[GGA-PBEsol] SrSc2SnO6 (R3), under 4 GPa pressure (remark: without LO-TO splitting): highest optical phonon frequency at Γ = 691 cm-1
[PET-OMAD-S (machine-learned potential)] alpha-CdSO4 (Pmn2_1) (remark: without LO-TO splitting): highest optical phonon frequency at Γ = 1107 cm-1
[PET-MAD-S 1.6 (machine-learned potential)] NaLiAgBi (F-43m) (remark: without LO-TO splitting): highest optical phonon frequency at Γ = 236 cm-1
[r²SCAN] lonsdaleite-type Sn (remark: without LO-TO splitting): highest optical phonon frequency at Γ = 192 cm-1; vs measured: Sn (beta-Sn, body-centred tetragonal, I41/amd): highest zone-centre phonon = 125.1 cm⁻¹ (300 K, Raman scattering)